Calculated properties

Within rVV10, post-perovskite CaPtO3 is found to have a compression modulus of 152 GPa.
Within PBE+D3, filled skutterudite LaRu4Sb12 is found to have a compression modulus of 106 GPa. Experimentally, LaRu4Sb12 (Im-3) has a bulk modulus of 98 GPa.
Within OFR2, half-Heusler ZrNiSn is found to have a compression modulus of 129 GPa.
α-Ti2O3 was studied in BLYP, where its compression modulus equals 201 GPa. Experiment gives Ti2O3 (R-3c) a bulk modulus of 206 GPa (powder, synchrotron X-ray diffraction in a diamond anvil cell).
CsCl-type TmCd (Pm-3m, no. 221) was studied in HSE06+D3, where its compression modulus equals 72 GPa.
Within revPBE+D3, hcp Mg is found to have a compression modulus of 42 GPa. Experimentally, Mg (P63/mmc) has a bulk modulus of 35.4 GPa (300 K).
Within revTPSS, bixbyite Y2O3 is found to have a compression modulus of 141 GPa. Measurements on Y2O3 (Ia-3) find a bulk modulus of 146 GPa (powder, equation of state).
Within r2SCAN+D3, L12 ScAl3 is found to have a compression modulus of 98 GPa. Experimentally, ScAl3 (Pm-3m) has a bulk modulus of 99 GPa (L1_2, 298 K).
Re2P (Pnma, no. 62) was studied in vdW-DF2, where its compression modulus equals 229 GPa. As measured, it has a bulk modulus of 304 GPa (powder).
Within PET-OMAD, Reuss's bound at 300 K, on a structure that the potential relaxed and DFT didn't, skutterudite CoAs3 (Im-3, no. 204) is found to have a compression modulus of 116 GPa. Experiment gives CoAs3 (Im-3) a bulk modulus of 101 GPa (skutterudite).
Within optB86b-vdW, Ti2GaN (P63/mmc, no. 194) is found to have a compression modulus of 166 GPa. When Ti2GaN (P63/mmc) is measured, the bulk modulus is 189 GPa (powder, synchrotron XRD in a diamond anvil cell to 50 GPa).
Within PBE+D3, wurtzite InN (P63mc, no. 186) is found to have a compression modulus of 129 GPa. When InN (P63mc) is measured, the bulk modulus is 126 GPa (powder).
rocksalt EuS (Fm-3m, no. 225) was studied in vdW-DF3-opt2, where its compression modulus equals 59 GPa. Experimentally, it has a bulk modulus of 61 GPa (298 K).
chalcopyrite CuGaS2 was studied in vdW-DF-cx, under hydrostatic pressure, where its compression modulus equals 85 GPa. In the lab, it shows a bulk modulus of 96 GPa.
Within vdW-DF-cx, AlB2-type HfB2 (P6/mmm, no. 191) is found to have a compression modulus of 260 GPa. Experiment gives HfB2 (P6/mmm) a bulk modulus of 282 GPa (powder, radial X-ray diffraction under pressure).
Within LDA, Fe2As (P4/nmm) is found to have a compression modulus of 196 GPa. When it is measured, the bulk modulus is 168.6 GPa (high-pressure synchrotron X-ray diffraction).